Calculated properties

HSE06 hybrid DFT run on HfRuI6 (space group P-31m) finished: theoretical band gap = 2.29 eV
r2SCAN meta-GGA run on LaPdPtIn2 (space group P4/nmm) finished: theoretical band gap = 0.00 eV
HSE06 hybrid DFT run on SrMnC2O6 (space group R-3) finished: theoretical band gap = 5.45 eV
HSE06 hybrid DFT run on Bi2OSF2 (space group Pmc21) finished: theoretical band gap = 3.37 eV
HSE06 hybrid DFT run on CuCa2P2 (space group C2/m) finished: theoretical band gap = 0.12 eV
HSE06 hybrid DFT run on TiNaSe2 (space group R-3m) finished: theoretical band gap = 1.86 eV
HSE06 hybrid DFT run on InAuRh2 (space group Fm-3m) finished: theoretical band gap = 0.00 eV
HSE06 hybrid DFT run on YPSe2S2 (space group P-1) finished: theoretical band gap = 2.46 eV
r2SCAN meta-GGA run on Ga2La (space group I4_1/amd) finished: theoretical band gap = 0.00 eV [experimental value: Ga2La (P6/mmm): band gap 0 eV (a metal, no gap)]
HSE06 hybrid DFT run on MoZnKF6 (space group Imma) finished: theoretical band gap = 4.04 eV
r²SCAN+U run on Fe4Cu3EuO12 (space group Im-3) finished: theoretical band gap = 0.12 eV [experimental value: band gap 0.12 eV (A-site ordered quadruple perovskite, low-temperature antiferromagnetic insulator, ceramic, infrared reflectivity)]
r2SCAN meta-GGA run on VCrMnRu (space group F-43m) finished: theoretical band gap = 0.00 eV
HSE06 hybrid DFT run on As3Cl11 (space group Cm) finished: theoretical band gap = 3.84 eV
HSE06 hybrid DFT run on AlAsS4 (space group I222) finished: theoretical band gap = 2.86 eV
HSE06 hybrid DFT run on CuAl5Te8 (space group C2) finished: theoretical band gap = 1.64 eV
HSE06 hybrid DFT run on TcLiKF6 (space group P-31c) finished: theoretical band gap = 4.48 eV